DFT results

In experiments on GaS (3-layer polytype, R3m), the band gap is 2.53 eV (nanostructure, optical). With DD-PBE0, we obtain for GaS (R3m) a theoretical energy band gap of 2.46 eV.

Calculations on CdAl4As4S (R3m) (+1.5% biaxial strain in the (0001) plane) with r2SCAN0 yield a theoretical energy band gap of 3.25 eV.

In the lab, In6P5Sb (alloy, F-43m) shows a band gap of 1.03 eV (film, 10 K, fit to optical absorption spectrum). With HISS, we obtain for In$_{6}$P$_{5}$Sb (C222) a theoretical energy band gap of 1.27 eV.

With HSE06 hybrid DFT, we obtain for Si$_{3}$Ge$_{2}$Sn (I-4m2) (uniaxial strain ∥ [001]: -1.2%) a theoretical energy band gap of 0.69 eV.

With HSE06 hybrid DFT, we obtain for LaMgNi$_{2}$Ga$_{2}$ (P-3m1) (under 3 GPa pressure) a theoretical energy band gap of 0.00 eV.

Experimentally, unstrained ZnS (β, F-43m) has a band gap of 3.54 eV (300 K). Calculations on cubic ZnS (uniaxial strain ∥ [001]: +1%) with HSE06 hybrid DFT yield a theoretical energy band gap of 3.36 eV.

Calculations on PbSi$_{3}$C$_{6}$ (Cm) (under 10 GPa pressure) with DFT (PBEsol) yield a theoretical energy band gap of 0.00 eV.

When CdO (Fm-3m) is measured, the optical gap is 2.3 eV (undoped). With HISS, we obtain for CdO (Fm-3m) (+2.4% biaxial strain in the (001) plane) (remark: doubtful) a theoretical energy band gap of 1.70 eV.

Calculations on AlB2 (P6/mmm) with r2SCAN+D4 yield a theoretical energy band gap of 0.00 eV.

Calculations on Ti$_{3}$AlC (Pm-3m) (+2.4% isotropic strain within the (001) plane) with DFT (PBEsol) yield a theoretical energy band gap of 0.00 eV.

With HISS, we obtain for Heusler TiRu2Ga (Fm-3m) a theoretical energy band gap of 0.00 eV.

Calculations on WPt (Pmma) (in the TaPt lattice) with HSE06 hybrid DFT yield a theoretical energy band gap of 0.00 eV.

With HSE06 hybrid DFT, we obtain for Y$_{3}$In$_{2}$Al (P4/mmm) a theoretical energy band gap of 0.00 eV.

With HSE06+D3(BJ), we obtain for InSb$_{3}$STe$_{3}$Se$_{2}$ (Cm) a theoretical energy band gap of 0.93 eV.

Calculations on Hf3NbC2N2 (P-6m2) with DFT (PBEsol) yield a theoretical energy band gap of 0.00 eV.

With revM06, we obtain for Ca$_{2}$Sc$_{2}$O$_{5}$ (C2/m) a theoretical energy band gap of 6.97 eV.

With DFT-LDA, we obtain for InGaPSb (Cm) a theoretical energy band gap of 0.00 eV.

Experimentally, TiO2 (C2/m) has a band gap of 3.0 eV (TiO2 (B), n-type). Calculations on TiO$_{2}$(B) with HLE17 yield a theoretical energy band gap of 2.75 eV.

Calculations on CuNiGe$_{3}$O$_{8}$ (Cm) with revPBE0 yield a theoretical energy band gap of 4.34 eV.

With LDA (VWN), we obtain for Sc2N (R-3m) a theoretical energy band gap of 0.00 eV.

Calculations on Y$_{2}$Sc (Cmcm) with HISS yield a theoretical energy band gap of 0.00 eV.

Calculations on TlSeS (P21/c) with DFT (PBEsol) yield a theoretical energy band gap of 0.54 eV.

With HSE06 hybrid DFT, we obtain for ordered Zr$_{0.75}$Ti$_{0.25}$O$_{2}$ (P-43m) ((001)-plane biaxial strain: +1.6%, cell clamped out of plane) a theoretical energy band gap of 5.06 eV.

With WC, we obtain for SnGe (P3m1) (at 3 GPa) a theoretical energy band gap of 0.00 eV.